First-principles data

Q: What does r²SCAN+rVV10 give for a sheet of In2PbF4 [I4/mmm] (1 layer)?
A: The cleavage energy is 0.46 J/m2.

Task: estimate the DFT-LDA result for HgN2 [No. 12].
Answer: calculated band gap 0.62 eV

Task: estimate the r²SCAN result for a vanadium-on-Nb substitution in a sheet of NbS2 (niobium disulfide) (1 out of 12).
Answer: density of states within about 0.4 eV of the Fermi level 0.457 states/eV per atom, spin polarisation near the Fermi level 3.95 %, net spin moment of the cell 2.662 μB and largest spin moment on one atom 1.549 μB

Q: What does r²SCAN give for a HfAg2BaSe4(001) slab [No. 23] (12.7-Å-thick slab)?
A: The ionization energy is 5.22 eV.

Task: estimate the DFT-LDA result for a scheelite-type calcium molybdate(001) slab [No. 88] (5.7-Å-thick slab).
Answer: calculated band gap 3.51 eV
In the lab, bulk CaMoO4 (I41/a) shows a band gap of 4.76 eV (single crystal, optical absorption edge).

Q: What does GGA-PBEsol give for Ca5SrS6 [No. 12]?
A: The calculated widest gap near the Fermi level is 2.179 eV and the calculated gap between filled and empty levels is 2.179 eV.

Q: What does r²SCAN give for an IrFeB(100) slab [No. 43] (8.4-Å-thick slab)?
A: The surface energy is 2.22 J/m2.

Q: What does r²SCAN give for Hg4BeTe5 [No. 82]?
A: The energy of formation is -0.24 eV/atom.

Q: What does HSE06@PBE give for a wurtzite boron phosphide(10-10) slab (13.8-Å-thick slab)?
A: The calculated smallest direct gap is 2.260 eV.
As measured, BP (F-43m) has a smallest direct gap of 4.25 eV (film, photo- and electroreflectance).

Task: estimate the GGA-PBEsol result for Al2Au3Fe [No. 123].
Answer: density of states within about 0.4 eV of the Fermi level 0.549 states/eV per atom, spin polarisation near the Fermi level -48.99 % and largest spin moment on one atom 2.804 μB

Task: estimate the HSE result for a ZnCoRhTi(110) slab [No. 216] (4.2-Å-thick slab).
Answer: calculated band gap 0.00 eV

Task: estimate the r²SCAN result for Pb3S2Se [No. 11].
Answer: volume 27.6 Å³/atom